## GaBN2 (space group Pmm2), at 4.5 GPa
r2SCAN+rVV10 results
mean atomic volume: 10.2 Å^3/atom

## Cs1 F6 Hf1 K1 (space group P3m1), -2.4% biaxial strain parallel to (0001)
PBE results
mean atomic volume: 18.3 Å^3/atom

## Lu4IrCuZn2 (space group R-3m)
PBEsol results
mean atomic volume: 19.2 Å^3/atom

## Ca1 O6 Pb1 Ti2 (space group P4mm), uniaxial [110] strain of +1.5%
PBE results
mean atomic volume: 13.4 Å^3/atom

## Cl3 H1 Rb4 (space group Imma)
PET-OMat-S (machine-learned potential) results
mean atomic volume: 35.8 Å^3/atom

## B6 N5 P1 (space group Cm), -1.2% biaxial strain parallel to (001)
GFN1-xTB (tight binding) results
mean atomic volume: 6.8 Å^3/atom

## S5 Ta1 V1 (space group P2/m)
PET-OMAD-S (machine-learned potential) results
mean atomic volume: 20.1 Å^3/atom

## Pb2 S2 Se1 Sn2 Te1 (space group Pmm2), +2% biaxial strain parallel to (001)
PBE results
mean atomic volume: 30.8 Å^3/atom

## Ag1 Cu1 Hg1 I4 (space group P222)
GFN1-xTB (tight binding) results
mean atomic volume: 36.3 Å^3/atom

## antifluorite K$_2$O (space group Fm$\bar{3}$m), uniaxial [111] strain of -1.6%
LDA results
mean atomic volume: 19.7 Å^3/atom
experimental value: unstrained K2O (Fm-3m): volume 22.22 Å³/atom (diffraction)

## Sb3 Y5 (space group P6$_3$/mcm), uniaxial [1$\bar{1}$00] strain of +1%
PBEsol results
mean atomic volume: 26.7 Å^3/atom

## Fe1 Ni4 Pd2 Pt1 (space group P4mm), uniaxial [001] strain of +2.25%
EAM (force field) results
mean atomic volume: 12.4 Å^3/atom

## Sn5C4Ge (space group R3m), at 5 GPa
PBEsol results
mean atomic volume: 17.1 Å^3/atom

## Ge1 Nb1 Ta1 (space group P3m1)
PBE results
mean atomic volume: 18.4 Å^3/atom

## ilmenite NiTiO$_3$ (space group R$\bar{3}$), -1.2% biaxial strain parallel to (0001)
rigid-ion Morse (force field) results
mean atomic volume: 10.2 Å^3/atom
experimental value: unstrained NiTiO3 (R-3): volume 10.08 Å³/atom (diffraction)

## TaNbP2 (space group P1)
PBE results
mean atomic volume: 15.9 Å^3/atom

## SiGe (space group P-3m1)
LDA results
mean atomic volume: 21.1 Å^3/atom

## Ge1 O4 Si1 (space group P$\bar{6}$m2)
PBEsol results
mean atomic volume: 18.9 Å^3/atom

## Ni5 Pd3 (space group Pm), -2.4% biaxial strain parallel to (001)
PBEsol results
mean atomic volume: 11.9 Å^3/atom

## Co2 Si1 Tm1 (space group Pnma)
PBE results
mean atomic volume: 14.5 Å^3/atom

## Pt2 S1 Se1 Te2 (space group Pm), -1% biaxial strain parallel to (001)
r2SCAN+rVV10 results
mean atomic volume: 21.7 Å^3/atom

## Ga1 In3 P4 (space group I422), at 0.5 GPa
PET-MAD-S 1.6 (machine-learned potential) results
mean atomic volume: 19.6 Å^3/atom

## Mo2 Nb1 S8 Ta1 (space group P$\bar{6}$m2), at 2 GPa
GFN1-xTB (tight binding) results
mean atomic volume: 16.6 Å^3/atom

## Pb1 Sn4 Te5 (space group I4/mmm)
vdW-DF results
mean atomic volume: 36.5 Å^3/atom